Al4 As3 Ga4 P5 (space group Cm) by GFN1-xTB (tight binding) → Hill shear modulus 34.67 GPa, Hill Young's modulus E$_H$ 88.31 GPa, Poisson's ratio (Hill) 0.273, H$_V$ (empirical estimate) 5.236 GPa, longitudinal acoustic velocity (polycrystalline average) 5.558 km s⁻¹, transverse sound velocity v$_t$ of the polycrystalline aggregate 3.104 km s⁻¹
Ge1 O8 Pb2 Si1 (space group P3), in the Sn$_2$GeSiO$_8$ lattice by HSE06@PBE → calculated band gap 3.02 eV
Cd1 O2 Sn1 (space group P4mm), in the SnZnO$_2$ lattice by HSE06@PBE → calculated min. direct gap 1.520 eV
Cu2 La1 (space group P6/mmm), at 6 gigapascals by PBEsol → a-axis length 4.215 Å, length of lattice vector c 3.578 Å, ρ 8.024 g cm⁻³, ⟨d$_{NN}$⟩ 2.629 Å, shortest Cu–X distance (X in the first shell) 2.433 Å, longest Cu bond length in the first coordination shell 2.433 Å [experiment: Cu2 La1 (P6/mmm) at ambient pressure: a = 4.345, c = 3.819 Å (diffraction)]
Mo1 S1 Se1, 2D sheet, in-plane uniaxial ε = +0.8%, ⊥ shortest lattice translation by Stillinger-Weber (force field) → elastic strain energy 0.572 meV/atom, 2D uniaxial stress σ (positive in tension) 0.766 N/m
As1 Cl1 O4 Y4 (space group C2/m) by SevenNet-l3i5 (machine-learned potential) → formation enthalpy -2.95 eV atom⁻¹
Al1 In3 N4 (space group C2/m), [010] axis strained uniaxially by +1% by PBE → a-axis length 10.71 Å, unit-cell parameter b 3.253 Å, length of lattice vector c 5.598 Å, ρ 7.398 g cm⁻³, ⟨d$_{NN}$⟩ 2.203 Å, shortest In–X distance (X in the first shell) 2.268 Å
Cu2 Ni1 Sb1 (space group Fm-3m) by PBEsol → formation enthalpy 0.12 eV atom⁻¹
Ba2TiPbO6 (space group Amm2) by r2SCAN (remark: doubtful) → orientationally averaged effective hole mass (harmonic average) 0.819 m0
Ge1 O4 Si1 (space group P-42$_1$m) by mBJ → calculated min. direct gap 4.357 eV
Fe2 Mn1 Ni3 (space group P2/m), biaxially strained by -1.5% in the (001) plane by MEAM (force field) → average volume per atom 11.4 Å³ per atom
Sn3Si5 (space group R3m) by PBE → formation enthalpy 0.14 eV atom⁻¹